PBEsol predicts that Co (space group Fm-3m) (spins alternating (111) planes) has a V/N of 9.8 Å³ per atom. In the lab, Co (Fm-3m) shows a volume of 11.17 Å³/atom (diffraction). rigid-ion Morse (force field) predicts that SnSi₂O₆ (space group #5) has a V/N of 14.8 Å³ per atom. PBEsol+D3 predicts that ordered CdS₀.₅Se₀.₅ (space group #187) (+2.4% biaxial strain in the (0001) plane) has a V/N of 21.3 Å³ per atom. PBE gives YNi12B6 (space group R-3m) a V/N of 10.0 Å³ per atom. PBE+U predicts that TiVO₄ (space group #14) has a V/N of 11.1 Å³ per atom. MEAM (force field) predicts that L12 Pd3Fe (space group Pm-3m) (+2.4% biaxial strain in the (001) plane) has a V/N of 14.4 Å³ per atom. MACE-MPA-0 (machine-learned potential) gives TiSiC₂ (space group #160) (-0.8% uniaxial strain along [11-20]) a V/N of 11.8 Å³ per atom. PBEsol gives RuCo (space group #6) a V/N of 11.9 Å³ per atom. PBE+D3 predicts that In₂NSb (space group #115) has a V/N of 24.5 Å³ per atom. MACE-MPA-0 (machine-learned potential) gives ordered In₀.₅Ga₀.₅As₀.₅Sb₀.₅ (space group #25) a V/N of 29.8 Å³ per atom. r²SCAN gives Nb₂O₅ (space group #139) (at 2 GPa) a V/N of 18.6 Å³ per atom. Experimentally, Nb2O5 (C2/c) at ambient pressure has a volume of 11.91 Å³/atom (diffraction). RPBE gives Li₂PdO₂ (space group #71) (+3% biaxial strain in the (100) plane) a V/N of 11.7 Å³ per atom. In experiments on unstrained Li2PdO2 (Immm), the volume is 10.41 Å³/atom (diffraction). PBEsol gives Co4GeSi (space group P-6m2) a V/N of 10.7 Å³ per atom. MACE-MPA-0 (machine-learned potential) predicts that cubic PbHfO₃ has a V/N of 14.4 Å³ per atom. Measurements on PbHfO3 (Pbam) find a volume of 13.97 Å³/atom (diffraction). PBE gives ZnAl (space group #166) (+2% biaxial strain in the (0001) plane) a V/N of 16.2 Å³ per atom. r²SCAN predicts that wurtzite AlAs has a V/N of 22.9 Å³ per atom. When AlAs (F-43m) is measured, the volume is 22.67 Å³/atom (diffraction). PBEsol predicts that TiHf₂NbO₈ (space group #47) (+2.4% biaxial strain in the (100) plane) has a V/N of 12.1 Å³ per atom. PBE+D3(BJ) predicts that ScTaSe2Te2 (space group P-6m2) has a V/N of 24.8 Å³ per atom. SevenNet-0+D3(BJ) (machine-learned potential) predicts that Mg₂CdSnO₄ (space group #6) (at 2 GPa) has a V/N of 12.5 Å³ per atom. CHGNet 0.3.0 (machine-learned potential) gives Co₃NiSi₄ (space group #146) a V/N of 11.0 Å³ per atom. PBE gives ScFe₄Ni₅Al₂ (space group #123) a V/N of 12.2 Å³ per atom. PET-OMAD-S (machine-learned potential) gives WIr₃O₈ (space group #148) (-1.2% biaxial strain in the (0001) plane) a V/N of 9.6 Å³ per atom. EAM (force field) predicts that hcp Ag has a V/N of 17.2 Å³ per atom. In experiments on it, the volume is 17.81 Å³/atom (diffraction). PBE+D3(BJ) predicts that ordered ZnS₀.₅Se₀.₅ (space group #166) has a V/N of 17.2 Å³ per atom.